First-principles data

Compound, Space group, System, Functional, Remark, Result, experiment
SnBi2Se2Te2, "R3m, rhombohedral", +1.6% biaxial strain in the (0001) plane, HSE06 hybrid DFT, -, calculated band gap 0.00 eV, -
chalcopyrite AgGaSe2, I-42d, -, LAK, -, volume 26.4 Å³ per atom, volume 24.26 Å³/atom (diffraction)
SnTa2O6, C2/c, -, r2SCAN meta-GGA, -, formation energy -2.74 eV per atom, -
yttrium gold phosphide (YAuP2), "I-4m2, tetragonal", on the lattice of YNiP2, WC, -, density of states within about 0.2 eV of the Fermi level 0.198 states/eV per atom; mean Fermi velocity 6.406 10⁵ m/s, -
zirconium hafnium aluminum carbide (ZrHf3Al2C2), "P3m1, trigonal", -, GGA-PBEsol, -, phonon-limited resistivity at 300 K 15.7 μΩ cm, -
lanthanum scandium silver fluoride (LaScAg2F8), "I4/mmm, tetragonal", -, r2SCAN meta-GGA, -, volume 14.2 Å³ per atom, -
TiAu2, I4/mmm, -, MACE-MPA-0 (machine-learned potential), without LO-TO splitting, highest zone-center phonon 201 cm⁻¹, -
CsPH2, "Imm2, orthorhombic", -, DD-RSH-CAM, -, calculated smallest direct gap 4.097 eV, -